## Lu₂Cu₂In(1 0 0) slab in P4/mbm, 10.9-Å-thick slab
r2SCAN results
calculated E_gap: 0.00 eV

## SrH₂O₂ in Pnma, Ba substitutional on Sr, site fraction 1/8
evGW@r2SCAN results
calculated largest spacing between adjacent energy levels near the Fermi level: 7.298 eV
calculated E_gap (HOMO-LUMO): 7.298 eV

## Ca₃Ag₄Al₇ in P-1, neutral Ag-on-Al antisite defect (6-fold site), supercell of 28 atoms
r2SCAN results
density of states within about 0.4 eV of the Fermi energy: 0.338 states/eV per atom

## C40 TiSi₂(0001) slab, 8.7-Å-thick slab
HSE03 results
WF: 3.85 eV
expt.: TiSi2 (Fddd): work function = 3.95 eV

## CuSn₄ in Ccce
LDA results
remark: doubtful: it includes the strain energy of another functional's geometry
E_f: 0.04 eV atom⁻¹

## HfSnSSe₃, neutral Se vacancy (site 3 of 3) in a sheet, supercell of 24 atoms
LAK results
remark: doubtful
ionization potential: 5.93 eV

## Hg₂Zn₅S₆Se in Cm, N substitutional on S (site 1 of 6), 16.7% N doping
r2SCAN50 results
calculated E_gap (HOMO-LUMO): 0.000 eV

## Zr₄TiZn(1 0 1) slab in P4/mmm, 6.0-Å-thick slab
PBEsol results
WF: 3.58 eV

## Cu₅Si₂S₇ in C2, neutral interstitial S, 28-atom supercell, elemental reference states
r2SCAN results
ΔEf: 2.22 eV

## NaMn₃O₆(0 1 0) slab in C2/m, 4.2-Å-thick slab
r2SCAN+rVV10 results
remark: doubtful: it includes the strain energy of another functional's geometry
surface energy: 1.49 J/m2

## NiPd2Sn4 in P1
MS-PBEl results
density of states within about 0.4 eV of the Fermi energy: 0.402 states/eV per atom

## MgTaPt2 in P4/mmm, (110) surface, 10.1 Å film
r2SCAN+SOC results
remark: doubtful: it includes the strain energy of another functional's geometry
surface energy: 2.06 J/m2

## γ-Ba₄Ta₂O₉ in P6₃/m, Hf substitutional on Ta, site fraction 1/4
TASK results
net spin magnetic moment per cell: 1 Bohr magnetons
maximum local spin moment: 0.170 Bohr magnetons

## Pb₂SeTe in R3m, P substitutional on Se, site fraction 1/7
PBEsol results
ΔE_sub: 1.72 eV

## La2ZnTiO6 in P21/c, (010) surface, 8.4 Å film
HSE12s results
calculated Eg^dir: 4.998 eV
expt.: bulk La2ZnTiO6 (P21/c): band gap = 3.9 eV (powder, diffuse reflectance)

## Cs₅HBr₄ in Fmmm, S substitutional on Br (site 2 of 2), site fraction 1/12
r2SCAN results
remark: doubtful: the run may have ended in a false, metastable or unconverged electronic or spin state
calculated largest spacing between adjacent energy levels near the Fermi level: 3.211 eV

## Ag₂Cu₅Al₅ in P3m1, neutral Ag vacancy (next to 9 Ag and 3 Al), 48-atom supercell, elemental reference states
OFR2 results
remark: doubtful: it includes the strain energy of another functional's geometry
ΔEf: 0.37 eV

## Ta₄Ru₃RhGa₂Al₂ in Imm2
PBEsol results
remark: doubtful: it relaxed to a cell whose proportions differ from the given one's by over 8%
E_f: -0.42 eV atom⁻¹

## RbNbCl6 in R-3m
r2SCAN+SOC results
remark: doubtful: it includes the strain energy of another functional's geometry
E_f: -1.74 eV atom⁻¹

## Ba2LuScAu2Te6 in C2/m
LDA results
remark: doubtful: it includes the strain energy of another functional's geometry
E_f: -1.17 eV atom⁻¹

## HfZr₃NbN₅ in I4mm
LDA results
calculated E_gap: 0.00 eV

## Sr₂Au₄InGa₃ in P-4m2, neutral Au vacancy (site 3 of 3), supercell of 30 atoms
r2SCAN+SOC results
density of states within about 0.4 eV of the Fermi energy: 0.435 states/eV per atom

## Ba₃SrO₄ in Cmmm
r2SCAN+rVV10 results
remark: doubtful
conduction-band effective mass: 0.51 m₀

## NbMo6 in R-3
optB88-vdW results
density of states within about 0.4 eV of the Fermi energy: 0.596 states/eV per atom

## MgYGaS₄ in Imma
r2SCAN results
median optical excitation energy: 6.386 eV

## TaWMo₂ in Imm2, neutral interstitial N, supercell of 36 atoms
HSE06 results
density of states within about 0.4 eV of the Fermi energy: 0.363 states/eV per atom

## CrPt12Pd3 in P4/mmm
LDA results
density of states within about 0.4 eV of the Fermi energy: 1.436 states/eV per atom
spin polarization P close to the Fermi level: 13.52 %
maximum local spin moment: 2.533 Bohr magnetons

## RuAsO4 in I41md, S substituting for O (next to 2 As and 1 Ru), 1 in 16
r2SCAN results
c lattice constant: 6.097 Å
average bond length at the dopant site (3 nearest neighbors): 2.214 Å
lattice volume change on a per-atom basis: 5.258 %

## In₂GaAs₃ in R3, Hf substitutional on In (site 2 of 2), site fraction 1/8
LDA results
remark: doubtful: it includes the strain energy of another functional's geometry
ΔE_sub: 0.48 eV

## OsOCl2 in Immm
rev-vdW-DF2 results
remark: doubtful
density of states within about 0.4 eV of the Fermi energy: 0.264 states/eV per atom

## La3Pt2NiZn3 in P-62m, neutral Pt interstitial, 27-atom cell
r2SCAN results
largest displacement of a host atom: 2.433 Å

## Ra2AsI in R-3m, (11-20) surface, 4.9 Å film
PBEsol results
surface energy: 0.41 J/m2